## Be2PN3 (space group Cmc21), +1.5% uniaxial strain along [001], other dimensions held
r2SCAN+D3(BJ)-ATM results
min. optical phonon freq. at Γ (imag. as negative): 330.0 cm^-1
average ε_∞: 4.361
direction-averaged n(0): 2.088

## RbK2TlBr4 (space group P2/m), on the lattice of RbK2TlCl4
SevenNet-l3i5 (machine-learned potential) results
min. optical phonon freq. at Γ (imag. as negative): 22.27 cm^-1

## ordered KNa0.5Li0.5ZnO2 (space group Cm)
r2SCAN meta-GGA results
min. optical phonon freq. at Γ (imag. as negative): 79.19 cm^-1
average ε_∞: 3.179
direction-averaged n(0): 1.783

## RhPdZnAl (space group P4mm), +3% uniaxial strain along [110]
DFT (PBEsol) results
min. optical phonon freq. at Γ (imag. as negative): 112.5 cm^-1

## GaAl2PSb2 (space group Imm2)
DFT (PBEsol) results
min. optical phonon freq. at Γ (imag. as negative): 60.76 cm^-1

## Ti2BC (space group Amm2)
DFT (PBEsol) results
min. optical phonon freq. at Γ (imag. as negative): 308.6 cm^-1

## CsLuSeTe (space group R3m)
PET-OMat-S (machine-learned potential) results
min. optical phonon freq. at Γ (imag. as negative): 47.98 cm^-1

## ordered CdSe0.5Te0.5 (space group Pmc2_1)
DFT (PBEsol) results
min. optical phonon freq. at Γ (imag. as negative): 28.36 cm^-1
average lattice thermal conductivity at room temperature: 3.903 W m⁻¹ K⁻¹
lattice thermal conductivity (κ_xx + κ_yy + κ_zz)/3 at room temperature with one isotope per element: 3.936 W m⁻¹ K⁻¹

## Cd2Be3STe4 (space group R3m)
r2SCAN meta-GGA results
min. optical phonon freq. at Γ (imag. as negative): 29.89 cm^-1

## 1T-palladium disulfide, on the lattice of PdSe2
HSE06+D3(BJ) results
min. optical phonon freq. at Γ (imag. as negative): 263.6 cm^-1

## SrGaSb (space group P3m1)
r2SCAN meta-GGA results
min. optical phonon freq. at Γ (imag. as negative): 107.6 cm^-1
average lattice thermal conductivity at room temperature: 5.959 W m⁻¹ K⁻¹
κ_L perpendicular to c at room temperature: 6.565 W m⁻¹ K⁻¹
c-axis lattice thermal conductivity at room temperature: 4.746 W m⁻¹ K⁻¹
lattice thermal conductivity (κ_xx + κ_yy + κ_zz)/3 at room temperature with one isotope per element: 5.995 W m⁻¹ K⁻¹

## YCo2P2 (space group I4/mmm), -2.4% biaxial strain in the (100) plane, other dimensions held
SevenNet-l3i5 (machine-learned potential) results
min. optical phonon freq. at Γ (imag. as negative): 168.6 cm^-1

## Rb4RuO4 (space group C2/m)
r2SCAN meta-GGA results
min. optical phonon freq. at Γ (imag. as negative): 74.20 cm^-1

## wurtzite boron phosphide (space group P6_3mc)
DFT (PBEsol) results
min. optical phonon freq. at Γ (imag. as negative): 209.6 cm^-1
average lattice thermal conductivity at room temperature: 447.8 W m⁻¹ K⁻¹
κ_L perpendicular to c at room temperature: 478.3 W m⁻¹ K⁻¹
c-axis lattice thermal conductivity at room temperature: 386.9 W m⁻¹ K⁻¹
lattice thermal conductivity (κ_xx + κ_yy + κ_zz)/3 at room temperature with one isotope per element: 489.6 W m⁻¹ K⁻¹
expt.: BP (F-43m): thermal conductivity 350 W/(m K) (300 K)

## Y2PdAuAl4 (space group Amm2)
DFT (PBEsol) results
min. optical phonon freq. at Γ (imag. as negative): 94.05 cm^-1
λ_e-ph: 0.238
electronic mean free path at room temperature: 12.61 nm

## TaRh (space group P4/mmm)
HSE06 hybrid DFT results
min. optical phonon freq. at Γ (imag. as negative): 137.7 cm^-1